DFT results

[GGA-PBEsol] K₂HOCl (space group P2₁/m) (remark: without LO-TO splitting): maximum zone-center phonon frequency (no LO-TO splitting) = 3647 cm⁻¹
[GGA-PBEsol] ZrTiAs2 (space group R-3m): bulk elastic modulus = 128 GPa
[HSE06+D3(BJ)] 1T-NbTe₂, at 0.5 GPa: average volume per atom = 23.7 Å3/atom; vs expt.: NbTe2 (C2/m) at ambient pressure: volume = 26.20 Å³/atom (diffraction)
[GGA-PBEsol] D022 NbAl₃: bulk elastic modulus = 134 GPa
[r²SCAN] SrMg₂N₂ (space group P3̄m1) (remark: without LO-TO splitting): maximum zone-center phonon frequency (no LO-TO splitting) = 511 cm⁻¹
[PBE0-1/3] Sb₂Te₅ (space group Fdd2), cell parameters taken from As₂Te₅: theoretical VBM–CBM gap = 1.88 eV
[MS-PBEl] RbCrS₂ (space group R3m): orientationally averaged effective hole mass (harmonic average) = 3.069 mₑ, maximum local spin moment = 3.056 Bohr magnetons
[r²SCAN] TiWPtAl₃ (space group Amm2), [010] axis strained uniaxially by -3%: lowest Γ-point phonon frequency excluding acoustic modes (imaginary reported as negative) = 107.3 cm⁻¹